[optB88-vdW] InGaSSe in P-6m2, No. 187, -0.75% biaxial strain in the (0001) plane: calculated band-gap energy = 0.7 eV
[LDA] Ti2HgO2 in P4mm, No. 99 (remark: doubtful: it relaxed to a cell whose proportions differ from the given one's by over 8%): V/N = 15 Å3/atom
[r2SCAN+D3(BJ)] Bi6Se2Te7 in C2/m: formation energy = -0.3 eV atom⁻¹
[vdW-DF-cx] Cu4In3AlO8 in C2/m, -1.5% biaxial strain in the (001) plane: electron effective mass m* = 0.50 m_0
[PET-MAD-S 1.6 (machine-learned potential)] Au4InBi in R3, No. 146, +1.5% uniaxial strain along [0001] (remark: without LO-TO splitting): highest optical phonon frequency at Γ = 165 cm^-1
[HSE06] CuBiBr2I2 in P2/m, at 6 GPa: calculated E_g^dir = 0.949 eV
[PBE+U] GdIr4Sn6 in I-42m, No. 121: lattice constant a = 7.043 angstrom, lattice constant c = 9.776 angstrom
[r2SCAN] MnCoSeTe in P3m1: calculated band-gap energy = 0.0 eV
[PBE] ZrN in P6_3/mmc, No. 194, -1% uniaxial strain along [1-100]: lattice constant a = 3.172 angstrom, lattice constant c = 5.504 angstrom, calculated density = 7.240 g/cm³, ⟨d_NN⟩ = 2.284 angstrom, shortest bond length from Zr to its first coordination sphere = 2.284 angstrom, distance from zirconium to the furthest atom in its first coordination sphere = 2.301 angstrom; vs measured: unstrained ZrN (Fm-3m): density 7.32 g/cm³ (theoretical density)
[r2SCAN] Pd4Cu5Sn3 in P3m1, No. 156: density of states within about 0.4 eV of the Fermi energy = 0.322 states/eV per atom
[LDA] BaSrZr2O6 in Amm2, No. 38, +1.5% uniaxial strain along [010]: electron effective mass m* = 0.50 m_0
[PET-OMat-S (machine-learned potential)] NbW6 in Fmmm, No. 69: bulk modulus K = 275 GPa
[MACE-MPA-0 (machine-learned potential)] PdNi2Si3 in P4mm, No. 99: formation energy = -0.4 eV atom⁻¹
[PBEsol] Mg3In in Pm-3m, on the lattice of Ag3In: ⟨d_NN⟩ = 2.927 angstrom, mean bond length between the Mg site and its 12 nearest neighbours = 2.927 angstrom
[PBE+D3(BJ)] TaMoS2Se2 in P3m1, No. 156, at 6 GPa: V/N = 18 Å3/atom
[PBEsol] tetragonal WO3 in P4/ncc, No. 130: calculated E_g^dir = 0.995 eV; vs measured: WO3 (P21/c): smallest direct gap 3.5 eV (direct optical gap, photoelectrochemical)
[PBE+U] Cd4Fe6MoO16 in C2: largest on-site spin moment = 4.230 Bohr magnetons
[PBE] Cs2CuAsCl6 in Fm-3m, No. 225: V/N = 27 Å3/atom
[HSEsol] ordered W0.5Mo0.5Se2, freestanding sheet, +2.25% uniaxial strain in its plane, at right angles to a shortest lattice vector: calculated E_g^dir = 1.891 eV
[PBEsol] Ga2AlP3 in P3m1, -1% biaxial strain in the (0001) plane: V/N = 20 Å3/atom
[PBE] SnGe3Si2N8 in Pm, -1.5% uniaxial strain along [100]: lattice constant a = 7.893 angstrom, unit cell dimension b = 3.105 angstrom, lattice constant c = 8.142 angstrom, calculated density = 4.797 g/cm³, ⟨d_NN⟩ = 1.811 angstrom, shortest bond length from N to its first coordination sphere = 1.750 angstrom
[HSE06@PBE] Cs2RbYCl6 in Fm-3m: calculated E_g^dir = 6.234 eV
[PBE] Na2FCl in R-3m, No. 166: V/N = 18 Å3/atom
[WC] Hf2ZrNb2N5 in Immm, No. 71: density of states within about 0.2 eV of the Fermi energy = 0.443 states/eV per atom
[PBE] Mg2GeZn2O5 in R3m, No. 160, on the lattice of Mg2CdZn2O5: calculated band-gap energy = 0.6 eV
[PET-OMat-S (machine-learned potential)] rock-salt GeSe in Fm-3m, No. 225: V/N = 23 Å3/atom; vs measured: GeSe (Pnma): volume 22.57 Å³/atom (diffraction)
[PBEsol] ordered Hf0.5Ti0.5O2 in C2/m, No. 12: lattice constant a = 10.81 angstrom, unit cell dimension b = 3.914 angstrom, lattice constant c = 7.688 angstrom, calculated density = 6.331 g/cm³, ⟨d_NN⟩ = 1.944 angstrom, cell angle beta (conventional cell) = 110.6 degrees; vs measured: Hf0.5Ti0.5O2 (Pbcn): density 7.21 g/cm³
[r2SCAN+rVV10] Hf2Se3Te in P3m1: density of states within about 0.2 eV of the Fermi energy = 0.139 states/eV per atom
[r2SCAN] MnFe2Ni3 in C2/m, No. 12, -0.5% biaxial strain in the (100) plane: magnetization M = 1.8 Bohr magnetons per atom
[r2SCAN] CaBiO3 in P2_1/c, No. 14: formation energy = -2.0 eV atom⁻¹
[LDA] Bi2Te3 in R-3m, -0.75% biaxial strain in the (0001) plane: V/N = 33 Å3/atom; vs measured: unstrained Bi2Te3 (R-3m): volume 33.95 Å³/atom (diffraction)
[LDA] Cr2PAs in Pmn21: magnetization M = 0.3 Bohr magnetons per atom